Simulation summary

GFN1-xTB (tight binding) run on Ga3SbN4 (space group P-43m) (remark: doubtful: the cell is unstable against strain in DFT) finished: single-crystal elastic constant C11 = 134.1 GPa, single-crystal elastic constant C12 = 82.78 GPa, single-crystal elastic constant C44 = -45.62 GPa
PBEsol run on Hf2N2S (space group Immm) finished: ΔHf = -1.85 eV per atom
PBE run on PZT 50/50 (Pb2ZrTiO6) (space group Pmm2), +2.4% biaxial strain in the (010) plane, other dimensions held finished: ΔE vs. the undeformed cell = 8.267 meV per atom, average in-plane stress (tensile positive) = 3.762 GPa
PET-OMAD-S (machine-learned potential) run on copper thiophosphate (Cu3PS4) (space group P2_1) finished: average volume per atom = 17.3 Å3/atom [expt.: Cu3PS4 (Pmn21): volume = 17.52 Å³/atom (diffraction)]